Q: What does PET-OMat-S (machine-learned potential) give for NbVN$_{2}$ (Pmm2) (remark: without LO-TO splitting)?
A: The highest-frequency Γ mode without LO–TO splitting is 653 1/cm.

Task: estimate the PET-OMat-S (machine-learned potential) result for AlVS$_{4}$ (I-4) (remark: without LO-TO splitting).
Answer: highest-frequency Γ mode without LO–TO splitting 460 1/cm

Task: estimate the r²SCAN result for fluorite-type CoSi$_{2}$ (Fm-3m) (under +4.5% shear between [001] and [110]) (remark: without LO-TO splitting).
Answer: highest-frequency Γ mode without LO–TO splitting 360 1/cm

Q: What does PET-OMat-S (machine-learned potential) give for ordered PbTe$_{0.5}$S$_{0.5}$ (R-3m) (+3% (0001) biaxial strain) (remark: without LO-TO splitting)?
A: The highest-frequency Γ mode without LO–TO splitting is 149 1/cm.

Task: estimate the MACE-MPA-0 (machine-learned potential) result for LuAl3O6 (R3) (on the lattice of GaAl3O6) (remark: without LO-TO splitting).
Answer: highest-frequency Γ mode without LO–TO splitting 809 1/cm

Q: What does PBEsol give for SnPb2O6 (C2/m) (remark: without LO-TO splitting)?
A: The highest-frequency Γ mode without LO–TO splitting is 611 1/cm.

Task: estimate the r²SCAN result for GaBSb$_{2}$ (C2/m) (remark: without LO-TO splitting).
Answer: highest-frequency Γ mode without LO–TO splitting 227 1/cm

Q: What does PBEsol give for a sheet of RuBr3 (remark: without LO-TO splitting)?
A: The highest-frequency Γ mode without LO–TO splitting is 246 1/cm.

Q: What does GFN1-xTB (tight binding) give for ordered AlP$_{0.75}$As$_{0.25}$ (Pm) (remark: without LO-TO splitting)?
A: The highest-frequency Γ mode without LO–TO splitting is 394 1/cm.

Task: estimate the PBE result for Pb$_{2}$HfTiO$_{6}$ (P4mm) (remark: without LO-TO splitting).
Answer: highest-frequency Γ mode without LO–TO splitting 747 1/cm

Task: estimate the MACE-MPA-0 (machine-learned potential) result for MnFe3B4 (Pm) (remark: without LO-TO splitting).
Answer: highest-frequency Γ mode without LO–TO splitting 693 1/cm

Task: estimate the PET-OMAD-S (machine-learned potential) result for Ag$_{2}$HgSn (F-43m) (remark: without LO-TO splitting).
Answer: highest-frequency Γ mode without LO–TO splitting 99 1/cm

Q: What does GFN1-xTB (tight binding) give for a 2D sheet of WS$_{2}$ (both in-plane lattice constants changed by +2%) (remark: without LO-TO splitting)?
A: The highest-frequency Γ mode without LO–TO splitting is 436 1/cm.

Q: What does MACE-MPA-0 (machine-learned potential) give for HfZrTiS6 (P3m1) (remark: without LO-TO splitting)?
A: The highest-frequency Γ mode without LO–TO splitting is 330 1/cm.

Q: What does PET-OMAD-S (machine-learned potential) give for AuCuSn2 (P-3m1) (-2.4% uniaxial strain along [0001]) (remark: without LO-TO splitting)?
A: The highest-frequency Γ mode without LO–TO splitting is 238 1/cm.

Task: estimate the PBE result for NiAs-type PtSn (P63/mmc) (remark: without LO-TO splitting).
Answer: highest-frequency Γ mode without LO–TO splitting 178 1/cm

Q: What does PBE give for GaAs (remark: without LO-TO splitting)?
A: The highest-frequency Γ mode without LO–TO splitting is 252 1/cm.
Experiment gives it a highest zone-centre phonon of 269.1 cm⁻¹ (polycrystal, 295 K, micro-Raman).

Q: What does LDA give for GaSb (-1% (001) biaxial strain) (remark: without LO-TO splitting)?
A: The highest-frequency Γ mode without LO–TO splitting is 234 1/cm.
Measurements on GaSb (F-43m) find a highest zone-centre phonon of 226 cm⁻¹ (by Raman scattering, on a bulk sample).

Task: estimate the PBE result for Na$_{4}$IrO$_{4}$ (I4/m) (under an applied pressure of 10 GPa) (remark: without LO-TO splitting).
Answer: highest-frequency Γ mode without LO–TO splitting 739 1/cm

Task: estimate the PET-OMat-S (machine-learned potential) result for PbHgSTe (P3m1) (remark: without LO-TO splitting).
Answer: highest-frequency Γ mode without LO–TO splitting 166 1/cm

Q: What does PBEsol give for MgZn3S3Se (P3m1) (remark: without LO-TO splitting)?
A: The highest-frequency Γ mode without LO–TO splitting is 364 1/cm.

Task: estimate the PBEsol result for WCu (P4/mmm) (-1% (001) biaxial strain) (remark: without LO-TO splitting).
Answer: highest-frequency Γ mode without LO–TO splitting 246 1/cm

Task: estimate the PBEsol result for Ca$_{2}$ZrPbO$_{6}$ (P4/mmm) (remark: without LO-TO splitting).
Answer: highest-frequency Γ mode without LO–TO splitting 785 1/cm

Task: estimate the SevenNet-l3i5 (machine-learned potential) result for LiLaTa2O6 (P4/mmm) (remark: without LO-TO splitting).
Answer: highest-frequency Γ mode without LO–TO splitting 691 1/cm

Q: What does PBE give for LuYSc$_{2}$O$_{6}$ (P4/mmm) (remark: without LO-TO splitting)?
A: The highest-frequency Γ mode without LO–TO splitting is 788 1/cm.

Task: estimate the PBEsol result for alpha-GeTe (+1.5% (0001) biaxial strain) (remark: without LO-TO splitting).
Answer: highest-frequency Γ mode without LO–TO splitting 116 1/cm
As measured, unstrained GeTe (rhombohedral, R3m) has a highest zone-centre phonon of 122 cm⁻¹ (A1 mode, Raman).

Task: estimate the PBE+D3 result for rock-salt NaCl (Fm-3m) (+3% uniaxial strain along [111]) (remark: without LO-TO splitting).
Answer: highest-frequency Γ mode without LO–TO splitting 147 1/cm
When NaCl (Fm-3m) is measured, the highest zone-centre phonon is 164 cm⁻¹ (film, far-infrared transmission).

Q: What does PBE+D3(BJ) give for 1T-HfS$_{2}$ (remark: without LO-TO splitting)?
A: The highest-frequency Γ mode without LO–TO splitting is 333 1/cm.
In the lab, it shows a highest zone-centre phonon of 340.2 cm⁻¹ (1T, 300 K, Raman scattering).

Q: What does MACE-MPA-0 (machine-learned potential) give for Ga3AlP2Bi2 (Amm2) (remark: doubtful: it relaxed to a cell whose proportions differ from the given one's by over 8%; without LO-TO splitting)?
A: The highest-frequency Γ mode without LO–TO splitting is 381 1/cm.

Q: What does PBE give for ordered CdSe$_{0.5}$S$_{0.5}$ (P-4m2) (+1.5% biaxial (001) strain at constant perpendicular cell length) (remark: without LO-TO splitting)?
A: The highest-frequency Γ mode without LO–TO splitting is 225 1/cm.

Task: estimate the PBE result for KTlCl$_{2}$ (P-3m1) (remark: without LO-TO splitting).
Answer: highest-frequency Γ mode without LO–TO splitting 160 1/cm

Q: What does PBEsol give for Mg$_{4}$CdZnO$_{6}$ (P-3m1) (remark: without LO-TO splitting)?
A: The highest-frequency Γ mode without LO–TO splitting is 642 1/cm.